rev-vdW-DF2 predicts that rhombohedral CsGeBr3 [R3m] has a volume of 34.9 Å³/atom.
LC-ωPBE gives YNiSb [F-43m] (on the r2SCAN structure) a theoretical band gap Eg of 4.01 eV.
In the lab, Ba3Ta2Se9 (P21/c) shows a volume of 28.37 Å³/atom (273 K, diffraction). HSEsol gives Ba3Ta2Se9 [#14] a volume of 27.9 Å³/atom.
optB86b-vdW gives GdAgGe [#189] a m_spin(Gd) of 6.95 μB.
In the lab, InSb (F-43m) shows a = 6.47 Å (zinc blende, principal phase of zone-levelled In-Sb-Te ingot, X-ray diffraction). GGA-PBE predicts that zinc-blende InSb [F-43m] has an a of 6.635 Å.
HSE06 with spin-orbit coupling predicts that RbY(TeO3)2 [Pnma] (on the r2SCAN structure) has a theoretical Eg^dir of 4.28 eV.
In experiments on Ba2GaSe4 (P21/c), the band gap is 1.63 eV (UV/vis/NIR diffuse reflectance). CAM-B3LYP gives Ba2GaSe4 [P21/c] (on the r2SCAN+rVV10 structure) a theoretical band gap Eg of 4.68 eV.
PBE0 predicts that LiCu3TiS4 [#215] has a theoretical Eg^dir of 3.78 eV.
In experiments on CrCl3 (P3212), the volume is 22.60 Å³/atom (diffraction). vdW-DF3-opt2 predicts that monoclinic chromium(III) chloride has a volume of 21.9 Å³/atom.
Measurements on NbBr5 (P-1) find a volume of 30.28 Å³/atom (215 K, diffraction). GGA-PBEsol predicts that niobium pentabromide [#2] has a volume of 31.6 Å³/atom.
Experimentally, TmTe (Fm-3m) has a C44 of 18.6 GPa. GGA-PBEsol gives rock-salt thulium monotelluride [#225] (4f electrons treated as valence) a c33 of 126 GPa, a c44 of 20.2 GPa and a c66 of 20.2 GPa.
PBE+D3 predicts that filled skutterudite CaFe4Sb12 has a vL of 4.61 km s⁻¹, a speed of sound (shear) of 2.61 km s⁻¹ and a ΘD of 305 K.